First-principles data

When coronene (C₂₄H₁₂) is calculated with HSE, the theoretical band gap is 2.97 eV. As measured, C24H12 (P21/c) has an optical gap of 2.8 eV (film, 100 nm, electron energy-loss spectroscopy).
We ran HSE on Sr₂CuTeS₅ (space group Cmc2₁) and found that its theoretical band gap is 0.96 eV.
When the manganese chromium titanium oxide MnCrTiO₆ (space group P4₂nm) is calculated with HSE, the theoretical band gap is 1.78 eV.
We ran HSE on Cs4PtTe (space group P4/mmm) and found that its theoretical band gap is 2.13 eV.
We ran HSE on the lithium manganese iron fluoride LiMnFeF₆ (space group P321) and found that its theoretical band gap is 3.01 eV.
We ran HSE on Y₆TeSe₂S₃ (space group C2/m) and found that its theoretical band gap is 0.00 eV.
We ran HSE on the cesium sodium plutonium oxide CsNaPuO₃ (space group P2₁/m) and found that its theoretical band gap is 2.73 eV.
We ran HSE on YZnPS (space group R-3m) and found that its theoretical band gap is 1.77 eV.